DFT results

TiN (-0.75% biaxial strain in the (001) plane) was studied in r2SCAN+rVV10 (remark: without LO-TO splitting), where its highest Γ-point phonon frequency equals 555 cm⁻¹.
Within DFT-PBEsol, Ge3C in P-4m2 (remark: without LO-TO splitting) is found to have a highest Γ-point phonon frequency of 551 cm⁻¹.
tetragonal In$_3$PAs$_2$ in I-4m2 was studied in PET-OMAD-S (machine-learned potential) (remark: without LO-TO splitting), where its highest Γ-point phonon frequency equals 299 cm⁻¹.
Within PET-OMat-S (machine-learned potential), Ge3Si3N8 in R-3m (remark: without LO-TO splitting) is found to have a highest Γ-point phonon frequency of 853 cm⁻¹.
Ga4Se3S in P3m1 was studied in MACE-MPA-0+D3(BJ) (machine-learned potential) (remark: without LO-TO splitting), where its highest Γ-point phonon frequency equals 314 cm⁻¹. In experiments on Ga4Se3S (alloy, P-6m2), the highest zone-centre phonon is 324.9 cm⁻¹ (300 K, Raman scattering).
Within DFT (LDA), CdI2-type HfSe$_2$ (remark: without LO-TO splitting) is found to have a highest Γ-point phonon frequency of 219 cm⁻¹.
Within DFT-PBEsol, orthorhombic ZrSnO$_4$ in Cmmm (-2% biaxial strain in the (010) plane) (remark: without LO-TO splitting) is found to have a highest Γ-point phonon frequency of 792 cm⁻¹.
tetragonal InGaPAs in P-4m2 (+0.75% biaxial strain in the (001) plane) was studied in GFN1-xTB (tight binding) (remark: without LO-TO splitting), where its highest Γ-point phonon frequency equals 345 cm⁻¹.
orthorhombic TiGeO$_4$ in Pmn2$_1$ was studied in DFT-PBE (remark: without LO-TO splitting), where its highest Γ-point phonon frequency equals 776 cm⁻¹.
hcp Cu (+3% uniaxial strain along [11-20]) was studied in DFT (LDA) (remark: without LO-TO splitting), where its highest Γ-point phonon frequency equals 272 cm⁻¹.
monoclinic In$_5$AlN$_3$Sb$_3$ in Pm was studied in PET-OMAD-S (machine-learned potential) (remark: without LO-TO splitting), where its highest Γ-point phonon frequency equals 703 cm⁻¹.
tetragonal PbZrO$_2$Se in P4/mmm (at 10 GPa) was studied in DFT-PBE (remark: without LO-TO splitting), where its highest Γ-point phonon frequency equals 471 cm⁻¹.
monoclinic Sn$_8$S$_3$Se$_5$ in C2/m was studied in PET-MAD-S 1.6 (machine-learned potential) (remark: without LO-TO splitting), where its highest Γ-point phonon frequency equals 167 cm⁻¹.
InAl2AsSb2 in P3m1 was studied in PET-OMAD-S (machine-learned potential) (remark: without LO-TO splitting), where its highest Γ-point phonon frequency equals 321 cm⁻¹.
trigonal WNb$_2$ in P-3m1 (+1% biaxial strain in the (0001) plane, other dimensions held) was studied in PET-OMAD-S (machine-learned potential) (remark: without LO-TO splitting), where its highest Γ-point phonon frequency equals 182 cm⁻¹.
tetragonal PdZrP$_2$ in P4/nmm was studied in DFT-PBE (remark: without LO-TO splitting), where its highest Γ-point phonon frequency equals 327 cm⁻¹.